First-principles data

Calculations on InGa3Se4 [P3m1] with GW (G0W0 from PBE) yield a calculated smallest direct gap of 1.347 eV.

With HSE06@PBE, we obtain for h-BN (+2% uniaxial strain along [11-20], other dimensions held) a calculated smallest direct gap of 4.766 eV. Experimentally, BN (hexagonal layered, P63/mmc) has a smallest direct gap of 6.36 eV (film, 300 K, photocurrent excitation spectroscopy).

Calculations on Sc5Y3N8 [Cmm2] with HSE03 yield a calculated smallest direct gap of 0.710 eV.

With GLLB-SC, we obtain for InAlP2 [P-4m2] (-1% biaxial strain in the (001) plane) a calculated smallest direct gap of 2.784 eV. Measurements on Al0.5In0.5P (alloy, F-43m) find a smallest direct gap of 2.61 eV (film, 6e+17 carriers per cm³, p-type cladding layer in laser structure, photoreflectance).

With HSE06@PBE, we obtain for Cs2Zn3N2Se [P6/mmm] a calculated smallest direct gap of 0.988 eV.

With DFT-PBEsol, we obtain for Ga2In3P5 [R3m] (+1.5% uniaxial strain along [11-20], other dimensions held) a calculated smallest direct gap of 0.547 eV.

With PBE+D2, we obtain for Mo2S2SeTe [P3m1] (+1% uniaxial strain along [0001]) a calculated smallest direct gap of 0.302 eV.

With HSE06@PBE, we obtain for MoW3O12 [Pmm2] a calculated smallest direct gap of 1.977 eV.

Calculations on Zn2SSe [R3m] (+1.6% uniaxial strain along [0001]) with DFT-PBEsol yield a calculated smallest direct gap of 1.329 eV.

Calculations on Ge5Si3 [Cm] with B3LYP yield a calculated smallest direct gap of 1.214 eV.

With HSE06@PBE, we obtain for ferroelectric orthorhombic ZrO2 a calculated smallest direct gap of 6.063 eV. Experimentally, ZrO2 (monoclinic, P21/c) has a smallest direct gap of 5.3 eV (electron energy loss spectroscopy).

With HSE06@PBE, we obtain for GeSiN2O [Cm] (-0.5% biaxial strain in the (001) plane) a calculated smallest direct gap of 5.211 eV.

With DFT-r2SCAN, we obtain for SnCP2H5I3 [Amm2] a calculated smallest direct gap of 1.613 eV.

Calculations on AlLiO2 [P3m1] with LAK yield a calculated smallest direct gap of 3.029 eV.

Calculations on cubic perovskite ZnRbF3 with GW (G0W0 from PBE) yield a calculated smallest direct gap of 8.472 eV.

With DFT-PBE, we obtain for a sheet of SnSSe (+2.25% uniaxial strain in its plane, at right angles to a shortest lattice vector) a calculated smallest direct gap of 0.969 eV.

Calculations on CdY2P2Br2 [R3m] (-1.5% biaxial strain in the (0001) plane) with TPSS yield a calculated smallest direct gap of 0.541 eV.

With PW91, we obtain for NaCsCl2 [R-3m] (+3% biaxial strain in the (0001) plane, other dimensions held) a calculated smallest direct gap of 4.492 eV.

With GW (G0W0 from PBE), we obtain for TiGe [F-43m] (remark: doubtful: the step to a band edge, which was taken from another method's bands, may not hold here) a calculated smallest direct gap of 0.518 eV.

With GFN1-xTB (tight binding), we obtain for a two-dimensional structure of MoWS4 (+2% uniaxial strain along a shortest lattice vector, other dimensions held) a calculated smallest direct gap of 1.615 eV.

Calculations on ZnO [P42/mnm] (+3% biaxial strain in the (001) plane) with vdW-DF-cx yield a calculated smallest direct gap of 0.812 eV. In experiments on unstrained ZnO (adamantine, P63mc), the band gap is 3.3 eV (300 K).

Calculations on In4S5Se [C2] (+2.4% biaxial strain in the (010) plane) with PBE0 (remark: doubtful: the step to a band edge, which was taken from another method's bands, may not hold here) yield a calculated smallest direct gap of 1.414 eV.

With HSE06@PBE, we obtain for rutile SnO2 [P42/mnm] (-3% uniaxial strain along [001], other dimensions held) a calculated smallest direct gap of 3.165 eV. Measurements on SnO2 (P42/mnm) find a band gap of 3.7 eV (n-type).

Calculations on SnHfSr2O6 [P4/mmm] with DFT-PBEsol yield a calculated smallest direct gap of 3.058 eV.